Computed values

rVV10 gives SnGeO2 [P4/nmm] (-0.75% biaxial strain in the (001) plane) a cell volume per atom of 16.7 Å3/atom.

PET-MAD-S 1.6+D3(BJ) (machine-learned potential) predicts that ZrTiO4 [Pc] has a cell volume per atom of 10.9 Å3/atom.

DFT (PBEsol) predicts that LaRe₃Si₂ [P6/mmm] (under biaxial strain of +1% in the (0001) plane) has a cell volume per atom of 17.3 Å3/atom.

PBE+D3(BJ) gives GaB5N4P2 [Amm2] (at 1 GPa) a cell volume per atom of 11.6 Å3/atom.

GFN1-xTB (tight binding) gives O₂Ti [P3₂21] (under biaxial strain of +1.5% in the (0001) plane) a cell volume per atom of 17.2 Å3/atom. As measured, unstrained O2Ti (P42/mnm) has a volume of 10.38 Å³/atom (diffraction).

MACE-MPA-0 (machine-learned potential) gives GaN₂Sc [P3m1] a cell volume per atom of 13.1 Å3/atom.

MACE-MPA-0 (machine-learned potential) gives famatinite AlAs₄Ga₃ a cell volume per atom of 23.6 Å3/atom.

MACE-MPA-0 (machine-learned potential) predicts that Hf₂KO₆Y [Amm2] (under 15 GPa) has a cell volume per atom of 12.9 Å3/atom.

SevenNet-0 (machine-learned potential) predicts that alpha-Ga (under biaxial strain of -1% in the (100) plane) (remark: doubtful: it relaxed to a cell whose proportions differ from the given one's by over 8%) has a cell volume per atom of 20.1 Å3/atom. Measurements on unstrained Ga (Cmce) find a volume of 19.59 Å³/atom (diffraction).

DFT (PBE) predicts that O₃PbZr [P4mm] (under biaxial strain of +2.4% in the (100) plane) has a cell volume per atom of 15.6 Å3/atom. In experiments on unstrained O3PbZr (Pbam), the volume is 14.25 Å³/atom (300 K, diffraction).

DFT (PBE) gives Co4GeSi [P-6m2] (at 6 GPa) a cell volume per atom of 11.0 Å3/atom.

DFT (PBE) predicts that Ge₂NiPt [Pmn2₁] has a cell volume per atom of 15.4 Å3/atom.